Calculated properties

PbSi₂Ge₃ (Imm2); HSE; mean atomic volume 24.2 Å³/atom
Ga₃AsSe₃Te₃ (R3m); rVV10; mean atomic volume 25.8 Å³/atom
Yb₂AgRu₃Si₄ (C222); r²SCAN; mean atomic volume 16.9 Å³/atom
ZnRhIn₂ (P4/mmm); SevenNet-0 (machine-learned potential); mean atomic volume 18.2 Å³/atom
BaScPd₂Ga₂ (P-3m1); HSE; C33 80.20 GPa; C44 2.51 GPa; Hill-averaged Poisson ratio 0.421; polycrystalline longitudinal sound velocity 3.418 km s⁻¹; transverse wave speed cT in a polycrystalline solid 1.260 km s⁻¹; θD from the mean sound velocity 151.3 K
KAuS₂ (P4/mbm); GGA-PBEsol; directionally averaged long-wavelength refractive index 2.575
ordered MgS₀.₆Se₀.₂Te₀.₂ (Imm2), [100]–[010] shear strain: +6.75%; CAM-B3LYP; computed lowest direct bandgap 5.583 eV; strain energy per atom 5.022 meV/atom; shear stress component 0.949 GPa
LiBaSeH (P4/nmm); HSE; computed lowest direct bandgap 2.975 eV; directionally averaged hole effective mass (harmonic mean) 0.524 mₑ
ordered Cd₀.₃₇₅Hg₀.₂₅Zn₀.₃₇₅S (P3m1), biaxially strained by -2% in the (0001) plane; Stillinger-Weber (force field); strain energy per atom 8.400 meV/atom; average of the two in-plane principal stresses (tension taken as positive) -2.965 GPa
Sc₂YGaN₄ (R3m), same cell size and shape as Sc₂InGaN₄; r²SCAN+D3(BJ); wavenumber of the lowest-lying optical phonon at the Brillouin zone centre (negative if imaginary) 110.9 cm^-1; mean electronic dielectric constant ε∞ 8.886; directionally averaged long-wavelength refractive index 2.981
Ta₃In (Pm-3n); HSE12s; near-Fermi-level density of states (DOS, window half-width ≈ 0.2 eV) 1.228 states/eV per atom
Cd₄Zn₃S₆Se (R3m), biaxially strained by +1% in the (0001) plane; HSE; mean atomic volume 23.8 Å³/atom
TaNbTiN3 (Amm2); GGA-PBEsol; near-Fermi-level density of states (DOS, window half-width ≈ 0.2 eV) 0.484 states/eV per atom; modulus of rigidity (Hill average) 210.9 GPa; aggregate Young's modulus Y (VRH) 518.2 GPa; Drude ħω_p (rms average over x, y and z) 3.256 eV; ρ × λ (directional average) 14.96 10⁻¹⁶ Ω m²; Hill-averaged Poisson ratio 0.229
Ag₃SeF (R3); HSE; computed lowest direct bandgap 1.594 eV
ordered Sr₀.₅Ca₀.₅ZnCl₄ (I-4); GGA-PBEsol (remark: doubtful); directionally averaged hole effective mass (harmonic mean) 1.508 mₑ
SnHfO₃ (P2₁/m); PET-OMAD-S (machine-learned potential); modulus of rigidity (Hill average) 54.11 GPa; aggregate Young's modulus Y (VRH) 134.4 GPa; Hill-averaged Poisson ratio 0.242; polycrystalline longitudinal sound velocity 4.435 km s⁻¹; transverse wave speed cT in a polycrystalline solid 2.586 km s⁻¹; θD from the mean sound velocity 352.9 K
Sn₄As₇N (R3); HSE; near-Fermi-level density of states (DOS, window half-width ≈ 0.4 eV) 0.239 states/eV per atom
MnZn₂CoSe₄ (P-42m); PBEsol+DMFT; computed Eg 1.75 eV
CsK₂P (Fm-3m), same cell size and shape as RbK₂P; r²SCAN; εs 16.2
monoclinic HfO₂ (P2₁/c); r²SCAN; incompressibility 213 GPa; vs measured: bulk modulus = 195 GPa (X-ray diffraction under pressure)
HfTa₂Ru₃ (P4/mmm); MS2 (remark: doubtful: it includes the strain energy of another functional's geometry); heat of formation -0.46 eV per atom
MoCuPt (I4mm); OFR2; heat of formation -0.10 eV per atom
La₄CSeS₂ (P2/m); r²SCAN; heat of formation -1.86 eV per atom
C₂H₂O₄ (P2₁/c), at 3 GPa; GW (G0W0@HSE06); computed lowest direct bandgap 7.300 eV